DFT results

Al₃Nb₃N₈ (space group P6̄, hexagonal)
functional: SevenNet-l3i5 (machine-learned potential)
formation energy: -0.94 eV per atom

Hf₄PtS₈Te₂, 2D slab
functional: MACE-MPA-0 (machine-learned potential)
formation energy: -1.14 eV per atom

HfVPt₅NiSi₈ (space group Pm, monoclinic)
functional: LDA
remark: doubtful: it includes the strain energy of another functional's geometry
formation energy: -0.57 eV per atom

PbSi₂Ge₂C₅ (space group R3m, rhombohedral)
functional: PBEsol
formation energy: 0.48 eV per atom

KTiZrSnO₆ (space group Cm, monoclinic)
functional: MACE-MPA-0 (machine-learned potential)
formation energy: -2.52 eV per atom

β-TeO₃
functional: PBE
remark: doubtful
formation energy: -0.81 eV per atom
experiment: formation enthalpy = -348 kJ/mol (298 K)

β-Ag₂Te (space group P2₁/c, monoclinic)
functional: PBE
formation energy: -0.06 eV per atom
experiment: formation enthalpy = -37.3 kJ/mol

BaC₂N₂S₂ (space group C2/c, monoclinic)
functional: LDA
remark: doubtful: it includes the strain energy of another functional's geometry
formation energy: -0.53 eV per atom

MgCo2 (space group P63/mmc)
functional: PET-OMat-S (machine-learned potential)
formation energy: -0.04 eV per atom

Ge7C (space group Cm)
functional: vdW-DF
formation energy: 0.30 eV per atom

NaLi3H4 (space group Pm-3m)
functional: r2SCAN+D4
formation energy: -0.39 eV per atom

MgGeO3 (space group C2/m)
functional: MACE-MPA-0+D3(BJ) (machine-learned potential)
formation energy: -2.38 eV per atom
experiment: MgGeO3 (phase not stated): formation enthalpy = -1208.3 kJ/mol (298 K)